First-principles data

InGaAl2N4 (Pm) by PBE0@PBE → computed E_g (direct) 3.386 eV
CdHgSe2 (P-4m2), on the lattice of CdHgS2 by HSEsol → computed E_g (direct) 0.811 eV
indium tantalate (InTaO4) (Cmmm) by r2SCAN meta-GGA → computed E_g (direct) 2.918 eV
silver aluminate (AgAlO2) (R3m), pressure: 1.5 GPa by HSE06@PBE → computed E_g (direct) 3.063 eV
wurtzite magnesium telluride by GW (G₀W₀@PBE) → computed E_g (direct) 3.721 eV [experiment: band gap = 3.49 eV (β, wurtzite, direct)]
InAlN2 (R3m), +1.6% uniaxial strain along [0001], other dimensions held by PBE+D3 → computed E_g (direct) 0.408 eV [experiment: Al0.5In0.5N (alloy, wurtzite, P63mc): optical gap = 2.56 eV (film, sputtered on sapphire, degenerate n-type 10^20-10^21 cm-3, Burstein-Moss shifted)]
ordered Sn0.25Ge0.75O2 (Cmmm), uniaxially strained by -1.2% along [010] by PBE+D3 → computed E_g (direct) 1.278 eV
ScYGaN3 (C2/c) by DFT (PBEsol) → computed E_g (direct) 0.951 eV
wurtzite aluminum antimonide by HSE03 → computed E_g (direct) 1.418 eV [experiment: AlSb (F-43m): smallest direct gap = 2.2 eV (Gamma-point gap)]
Li6Hf2O7 (C2/c), -3% biaxial strain in the (001) plane by DFT (PBE) → computed E_g (direct) 4.447 eV
ordered Sn0.75Ge0.75Si1.5N4 (P1), -1.5% (010) biaxial strain by DFT-LDA → computed E_g (direct) 2.752 eV
rock-salt LiCl (Fm-3m), +1% uniaxial strain along [111] by HSE06 hybrid DFT → computed E_g (direct) 7.575 eV [experiment: unstrained LiCl (NaCl structure, Fm-3m): band gap = 9.3 eV]
ordered Hf0.5Zr0.5O2 (P-4m2), +2.4% (001) biaxial strain by HSE06@PBE → computed E_g (direct) 5.894 eV
InAlAsSb (R3m), -3.6% biaxial strain in the (0001) plane, other dimensions held by DFT (PBE) → computed E_g (direct) 0.184 eV
PbCd2S3 (Cc) by DFT (PBEsol) → computed E_g (direct) 2.002 eV
α-Sr3P2O8 (R-3m) by r2SCAN meta-GGA → computed E_g (direct) 6.637 eV
B1 lead telluride by HSE06@PBE → computed E_g (direct) 0.996 eV [experiment: smallest direct gap = 0.32 eV (rocksalt, 300 K)]
hexagonal GST-147 by HSE06@PBE (remark: doubtful: the step to a band edge, which was taken from another method's bands, may not hold here) → computed E_g (direct) 0.265 eV
molybdenum trioxide (MoO3) (Cmcm) by rVV10 (remark: doubtful: the gap is so narrow that the bands may be crossed or inverted) → computed E_g (direct) 0.928 eV [experiment: MoO3 (orthorhombic alpha-MoO3, Pnma): smallest direct gap = 3.2 eV (nanostructure, diffuse reflectance spectroscopy)]
Li2ZrTeO6 (R3), -0.8% (0001) biaxial strain by PBE0 → computed E_g (direct) 5.715 eV
In2Ga2P3As (Pmm2), +2% uniaxial strain along [100], other dimensions held by HSE06@PBE → computed E_g (direct) 1.271 eV
wurtzite AlN (P63mc), +0.5% biaxial strain in the (0001) plane by r2SCAN+D3(BJ) → computed E_g (direct) 4.901 eV [experiment: unstrained AlN (wurtzite, P63mc): band gap = 6.2 eV (300 K, direct)]
rock-salt MgS (Fm-3m) by B3LYP → computed E_g (direct) 5.425 eV
MgZnO2 (R3m), +1.2% biaxial strain in the (0001) plane by PBEsol+D3(BJ) → computed E_g (direct) 1.624 eV [experiment: MgZnO2 (alloy, P63mc): band gap = 4.5 eV (film)]